DFT results

Within CHGNet 0.3.0 (machine-learned potential), hexagonal zirconium(III) nitride (space group P63/mmc) (-0.75% axial strain in the [11-20] direction) is found to have a V/N of 12.2 Å^3/atom. Experimentally, unstrained ZrN (Fm-3m) has a volume of 11.99 Å³/atom (diffraction).
Within GGA-PBE, α-caesium chloride (space group Pm-3m) (biaxially strained by +0.75% in the (111) plane) is found to have a ΔE vs. the undeformed cell of 0.150 meV atom⁻¹ and an average of the two in-plane principal stresses (tension taken as positive) of 0.153 GPa.